Computed values

| formula | space group | system | theory | remark | result | experiment |
|---|---|---|---|---|---|---|
| titanium oxide (TiO₂) | C2/m, monoclinic | - | PBEsol, of the electrons alone, at long wavelengths | - | n 2.628; birefringence 0.437 | TiO2 (anatase, I41/amd): refractive index = 2.534 (single crystal, at 589 nm, mean of principal indices); TiO2 (rutile, P42/mnm): size of the birefringence = 0.285 |
| chalcopyrite AgGaSe2 | I-42d | temperature: 300 | Boltzmann equation in PET-MAD, on a structure that the potential relaxed and DFT didn't | - | orientationally averaged κph at T = 300 K from the BTE with MLIP force constants 0.94 W/(m·K); BTE-calculated κ_latt in the direction of easiest heat flow at 300 K (ML interatomic potential) 1.00 W/(m·K); Boltzmann-transport lattice thermal conductivity κl along the poorest-conducting direction at 300 K from a machine-learned force field 0.82 W/(m·K); κL anisotropy (max/min) at 300 K from the phonon BTE with an ML potential 1.22; MLIP-BTE average κ_lat at 300 K with no isotope scattering 0.95 W/(m·K); avg. phonon linewidth/frequency (300 K, BTE, ML potential) 4.4 % | thermal conductivity = 0.011 W/(cm K) (chalcopyrite, single crystal) |
| V₄CuAsN₂ | P6̄m2, hexagonal | - | DFT (PBE) | - | magnetization M 0.00 μB/atom | - |
| lithium zinc germanide (Li₂ZnGe) | P6₃/mmc, hexagonal | - | r²SCAN+rVV10 | - | volume 16.0 A^3/atom | Li2ZnGe (F-43m): volume = 14.28 Å³/atom (diffraction) |
| sodium zinc nitride (NaZnN) | P6₃/mmc, hexagonal | - | rev-vdW-DF2 | - | volume 13.8 A^3/atom | - |
| KIO₂F₂ | P4̄2₁m, tetragonal | - | DFT (r2SCAN) | - | volumetric mass density 3.69 g/cm3; signed distance to the hull of all other phases (positive above) 10 meV/atom; atomisation energy per atom 3.13 eV/atom | - |
| Cs₂SnH₂Cl₄ | C2/m, monoclinic | - | r²SCAN+rVV10 | - | magnetization M 0.00 μB/atom | - |
| ordered Ta₀.₅Nb₀.₅OCl₂ | Cm, monoclinic | - | r²SCAN+rVV10 | without LO-TO splitting | ω_max(Γ) 450 cm⁻¹ | - |
| rubidium magnesium titanium oxide (Rb₂MgTiO₄) | Cc, monoclinic | - | DFT (r2SCAN) | - | volume 17.4 A^3/atom | - |
| WTcIr2 | Pmm2 | compare: structure | DFT (PBEsol) | - | GGA-PBEsol atomic volume 14.30 A^3/atom; PBEsol formation enthalpy ΔHf at 0 K -0.345 eV/atom | - |
| Mg₂Pd₃CuBi₃ intermetallic | P3m1, trigonal | - | r²SCAN+rVV10 | - | volumetric mass density 9.11 g/cm3; signed distance to the hull of all other phases (positive above) 86 meV/atom; atomisation energy per atom 3.50 eV/atom; density of states at the Fermi level 0.38 per eV per atom | - |
| C₂N₄S₂ | C2/m, monoclinic | - | HSE06+D3 | - | computed bandgap energy 3.04 eV | - |
| TlInTeS | R3m, rhombohedral | - | DFT (r2SCAN) | - | volumetric mass density 6.95 g/cm3; signed distance to the hull of all other phases (positive above) 98 meV/atom; atomisation energy per atom 2.93 eV/atom | - |
| RbPaCl6 | R-3 | - | r²SCAN+rVV10 | - | magnetization M 0.00 μB/atom | - |
| potassium magnesium bromide (KMgBr₃) | P6₃/mmc, hexagonal | - | DFT (r2SCAN) | - | high-frequency relative permittivity 2.89 | - |
| thallium tantalum selenide (Tl₃TaSe₄) | I4̄3m, cubic | temperature: 600, doping: 21 | scattering in proportion to the density of states in r²SCAN with spin-orbit coupling | - | Seebeck coefficient at 600 K and an electron concentration of 10²¹ cm⁻³ with a scattering rate proportional to the density of states -65 μV/K; Seebeck coefficient α with DOS-proportional scattering at a p-type doping level of 10²¹ cm⁻³ and 600 K 108 μV/K | - |
| delafossite CuGaO2 | R-3m | - | hybrid DFT (HSE06) | - | magnetization M 0.00 μB/atom | - |
| MgInS₂Br | R3̄m, rhombohedral | - | optB86b-vdW | - | volumetric mass density 4.13 g/cm3; signed distance to the hull of all other phases (positive above) 31 meV/atom | - |
| Cs₂SiP₂ | Ibam, orthorhombic | - | r²SCAN+rVV10 | - | signed distance to the hull of all other phases (positive above) -110 meV/atom | - |
| ZnAl₂SiP₄ | Pmn2₁, orthorhombic | - | r²SCAN+rVV10 | - | magnetization M 0.00 μB/atom | - |
| potassium fluoride (KF₃) | R3̄m, rhombohedral | - | hybrid DFT (HSE06) | - | computed Eg^dir 4.32 eV | - |
| ordered Li₂GeI₃.₅Br₀.₅ | Pm, monoclinic | - | DFT (r2SCAN) | - | formation energy per atom -0.93 eV/atom | - |
| Tl2FeGaS4 | C2 | - | hybrid DFT (HSE06) | - | computed bandgap energy 1.60 eV | - |
| cesium bismuth sulfide (CsBi₃S₅) | Pnma, orthorhombic | without spin polarization | r²SCAN+rVV10 | - | volumetric mass density 5.88 g/cm3; atomisation energy per atom 3.34 eV/atom | - |